DFT results

crystal  symmetry  system  functional  remark  highest Γ-point phonon frequency [cm^-1]  measured
Ta2O5 (tantalum(V) oxide)  Cmmm  relaxed from Cmmm  PBEsol  without LO-TO splitting  855  -
TiWAs2  Imm2  +1% biaxial strain in the (010) plane  PET-OMat-S (machine-learned potential)  without LO-TO splitting  314  -
Ag2HgSn  F-43m  -  PBEsol  without LO-TO splitting  100  -
AlCl3 (aluminum trichloride)  C2/m  +0.75% equibiaxial strain in (001)  PBE+D3(BJ)  without LO-TO splitting  436  -
alpha′-Ag3In  Pm-3m  external pressure of 5 GPa  CHGNet 0.3.0 (machine-learned potential)  without LO-TO splitting  132  -
anti-NiAs-type niobium mononitride  -  -  PBEsol  without LO-TO splitting  664  -
CsCl-type ThBi  -  with the lattice vectors of ThSb  PBEsol+SOC  without LO-TO splitting  118  -
rock salt magnesium sulphide  -  external pressure of 2.5 GPa  r2SCAN+D3(BJ)-ATM  without LO-TO splitting  267  MgS (Fm-3m) at ambient pressure: highest zone-centre phonon = 240 cm⁻¹ (infrared spectroscopy)
Cd3In  Pm-3m  -  rev-vdW-DF2  without LO-TO splitting  122  -
ordered AlP0.5As0.5  R3m  -  GFN1-xTB (tight binding)  without LO-TO splitting  393  -
TiRuIrAl  P4mm  under uniaxial strain of +1.5% in the [001] direction  PBEsol  without LO-TO splitting  405  -
Ni3Au2Cd3  Pmmm  -  SevenNet-l3i5 (machine-learned potential)  without LO-TO splitting  195  -
Li3Cd  Fm-3m  -  PBEsol  without LO-TO splitting  354  -
Hf2PtNiGe2  P-4m2  -  PBE  without LO-TO splitting  231  -
YScSi2O7  C2  under uniaxial strain of +1% in the [100] direction  PBEsol  without LO-TO splitting  1036  -
ScNbO4 (scandium orthoniobate)  P-4m2  -  PBEsol  without LO-TO splitting  659  -